- NiCu2 (space group I4/mmm): DFT-PBEsol mean atomic volume 10.9 Å³/atom
- tetragonal TaVSn<sub>2</sub> (space group I4mm, No. 107), at 2 GPa: DFT (r2SCAN) mean atomic volume 20.4 Å³/atom
- tetragonal AgCuHgGeTe<sub>4</sub> (space group I-4, No. 82): DFT (LDA) mean atomic volume 29.2 Å³/atom
- rhombohedral WCu<sub>4</sub> (space group R-3m, No. 166): DFT (r2SCAN) mean atomic volume 12.7 Å³/atom
- monoclinic In<sub>2</sub>SnBi<sub>2</sub> (space group C2/m, No. 12), +1% biaxial strain in the (100) plane: hybrid DFT (HSE06) mean atomic volume 29.6 Å³/atom
- rhombohedral Sc<sub>2</sub>InAl<sub>2</sub>N<sub>5</sub> (space group R-3m, No. 166): PET-OMAD-S (machine-learned potential) mean atomic volume 10.3 Å³/atom
- CuAu-ordered copper indium sulfide, +1.5% biaxial strain in the (110) plane: revTPSS mean atomic volume 21.6 Å³/atom; vs experimental value: unstrained CuInS2 (I-42d): volume = 21.04 Å³/atom (diffraction)
- monoclinic Lu<sub>7</sub>InO<sub>12</sub> (space group Pm, No. 6): SevenNet-0 (machine-learned potential) mean atomic volume 12.0 Å³/atom
- tetragonal HfMo<sub>5</sub> (space group P4/mmm, No. 123): DFT (r2SCAN) mean atomic volume 16.4 Å³/atom
- BaMgSbF (space group P4/nmm): DFT-PBEsol mean atomic volume 25.2 Å³/atom
- TaMo7 (space group Im-3m): r2SCAN-L mean atomic volume 16.1 Å³/atom
- tetragonal Sb<sub>4</sub>AlNAs<sub>4</sub> (space group I-4, No. 82), +1% uniaxial strain along [110]: DFT (LDA) mean atomic volume 23.4 Å³/atom
- cubic indium monotelluride (space group Fm-3m, No. 225): TM mean atomic volume 29.1 Å³/atom; vs experimental value: volume = 29.22 Å³/atom (diffraction)
- rhombohedral HfSnPtSe<sub>6</sub> (space group R3, No. 146): rVV10 mean atomic volume 25.5 Å³/atom
- Mg4ZnO5 (space group Immm), at 2 GPa: DFT-PBEsol mean atomic volume 9.3 Å³/atom
- rhombohedral TiNbC (space group R-3m, No. 166): rev-vdW-DF2 mean atomic volume 13.7 Å³/atom